| crystal | symmetry | system | observed | method | remark | result |
|---|---|---|---|---|---|---|
| SnHfO$_4$ | Cmmm | N substitutional on O (N$_\text{O}$) (next to 2 Hf and 1 Sn), under -0.8% of biaxial strain in the (010) plane ({110} on the underlying tetragonal axes), 25% N | - | mBJ | - | net spin magnetic moment per cell 1 Bohr magnetons; maximum local spin moment 0.594 Bohr magnetons |
| InCu$_2$LaO$_4$ | C2/m | - | - | SevenNet-l3i5 (machine-learned potential) | - | bulk modulus B$_0$ 103 GPa |
| ordered W$_{0.5}$Mo$_{0.5}$S$_2$ | P$\bar{6}$m2 | - | - | PBE+D3(BJ) | - | lattice parameter a 3.152 angstrom; lattice constant c 12.12 angstrom; crystal density 6.501 g cm⁻³; average nearest-neighbour interatomic distance 2.404 angstrom; mean bond length at the Mo site for 6-fold coordination 2.400 angstrom |
| TiH2 | - | (101) film, about 8 Å thick, with F for the outermost H | - | LDA (VWN) | - | calculated bandgap energy 0.00 eV |
| ordered MgS$_{0.5}$Se$_{0.5}$(110) slab | P4/mmm | 8.0 Å film | - | DFT (r2SCAN) | - | average nearest-neighbour interatomic distance 2.599 angstrom; extent of the slab's atomic coordinates along the surface normal 5.706 angstrom; smallest interatomic separation 2.487 angstrom |
| CrOCl | Pmmn | nanosheet, 3 layers | - | r2SCAN+rVV10 | - | electron affinity 4.81 eV |
| Ga$_6$TeSe$_3$S$_2$ | Cm | - | - | PET-MAD-S 1.6+D3(BJ) (machine-learned potential) | - | ΔH$_f$ -0.68 eV/atom |
| RbSrCO3F | P-6m2 | - | a = 5.3, c = 4.79 Å | DFT (r2SCAN) | - | lattice parameter a 5.291 angstrom; lattice constant c 4.794 angstrom; crystal density 3.602 g cm⁻³; average nearest-neighbour interatomic distance 1.847 angstrom; smallest interatomic separation 1.289 angstrom |
| InAl2As3 | Imm2 | (010) surface, 6.2 Å film | - | RPBE+D3 | - | ionization potential 4.98 eV |
| SrCaRu2O6 | I-42m | - | - | MACE-MPA-0 (machine-learned potential) | - | ΔH$_f$ -1.92 eV/atom |
| FeTl$_2$GeTe$_4$(100) slab | I$\bar{4}$2m | 8.2 Å film | - | DFT (PBEsol) | - | net spin moment 0.50 μB per atom |
| theta-Al$_2$O$_3$(100) slab | C2/m | 5.8 Å film | - | DFT (LDA) | - | ionization potential 7.22 eV |
| CuGaTe2 | R3m | Pb substituting for Cu, 1 in 7 | - | DFT (PBEsol) | - | density of electronic states g(E) within roughly 0.4 eV on either side of the Fermi level 0.265 states/eV per atom |
| SnSSe | C2/m | nanosheet, 1 layer | - | PBE0@PBE | - | ionization potential 7.04 eV |
| In2GaAlO6 | P-6m2 | neutral O vacancy (next to 1 Ga and 3 In), 30-atom cell | - | revPBE | - | calculated largest energy gap near the Fermi level 0.730 eV; calculated energy gap between occupied and unoccupied states 0.554 eV |
| ordered In$_{0.75}$Ga$_{0.25}$Se | P3m1 | P substitutional on Se (P$_\text{Se}$) (site 2 of 4), 1 in 16 | - | PBE+D3(BJ) | doubtful: the moment doesn't fit the electron count, so bands are partly filled on this k-mesh | net spin magnetic moment per cell 0.556 Bohr magnetons; maximum local spin moment 0.056 Bohr magnetons |
| CrB-type NiB(001) slab | - | 8.9 Å film | - | DFT (LDA) | - | work function 5.46 eV |
| SnSi$_4$CGe$_4$ | Imm2 | - | - | PET-OMAD-S (machine-learned potential) | - | average volume per atom 19.9 A^3/atom |
| CsAuBr3 perovskite | I4/mmm | - | a = 7.787 Å (tetragonal distorted perovskite, single crystal, 298 K, single-crystal X-ray diffraction) | DFT (PBE) | - | lattice parameter a 7.935 angstrom; lattice constant c 11.81 angstrom; crystal density 5.089 g cm⁻³; average nearest-neighbour interatomic distance 2.802 angstrom |
| KLaTi2O6 | I-42m | - | - | MACE-MPA-0+D3(BJ) (machine-learned potential) | - | lowest ω$_{opt}$(Γ) (< 0 if imaginary) -65.64 cm^-1 |
| ordered HfS$_{0.5}$SeTe$_{0.5}$ | P3m1 | Br substitutional on Te (Br$_\text{Te}$), 25% Br | - | DFT (r2SCAN) | doubtful | density of electronic states g(E) within roughly 0.4 eV on either side of the Fermi level 0.189 states/eV per atom |
| β-Ge3N4 | P63/m | neutral Ge vacancy, 28-atom cell | - | DFT (PBEsol) | - | average nearest-neighbor outward relaxation at the defect site 0.022 angstrom; max. displacement of host atoms 0.244 angstrom |
| ordered Ga$_{0.2}$Al$_{0.8}$As(100) slab | Imm2 | 8.0 Å film | - | HSE06@PBE | - | calculated smallest valence-to-conduction band gap at the same k-point 1.780 eV |
| ordered Sn$_{0.5}$Ge$_{0.5}$S$_{0.5}$Se$_{0.5}$ | P2$_1$/m | - | - | rev-vdW-DF2 | - | orientationally averaged effective hole mass (harmonic average) 0.278 mₑ |
| ordered W$_{0.75}$Mo$_{0.25}$O$_3$ | Amm2 | F substitutional on O (F$_\text{O}$) (site 1 of 5), 1 in 24 | - | DFT (PBE) | doubtful | lattice constant c 7.958 angstrom; average distance from the impurity site to its closest neighbour 2.002 angstrom |
| ordered Na$_{0.5}$Li$_{0.5}$Ta$_{0.5}$Nb$_{0.5}$O$_3$ | R3 | - | - | DFT (PBEsol) | doubtful: it includes the strain energy of another functional's geometry | mixing enthalpy with respect to R3 Li$_2$TaNbO$_6$ and R3 Na$_2$TaNbO$_6$ 17.60 meV/atom |
| Al4SbAs3 | P-43m | - | - | rSCAN | - | calculated bandgap energy 1.06 eV |
| chalcopyrite AgGaS2 | I-42d | (110) surface, 8.0 Å film | - | HSE06@PBE | - | ionization potential 6.77 eV |
| Al$_2$Au$_2$Th | Cmme | Cu substitutional on Au (Cu$_\text{Au}$) (5-fold site), 1 in 12 | - | r2SCAN+D3(BJ) | - | substitution energy 0.98 eV |
| Bi$_2$In$_2$Ni$_3$ | C2/m | - | - | MACE-MPA-0 (machine-learned potential) | - | average volume per atom 19.8 A^3/atom |
| NbZrC$_2$(11$\bar{2}$0) slab | R$\bar{3}$m | 8.1 Å film | - | DFT (PBE) | - | average nearest-neighbour interatomic distance 2.176 angstrom; extent of the slab's atomic coordinates along the surface normal 6.370 angstrom; smallest interatomic separation 2.076 angstrom |
| VNbC(010) slab | P2$_1$/m | 6.0 Å film | - | SevenNet-0 (machine-learned potential) | - | surface energy γ 2.76 J m⁻² |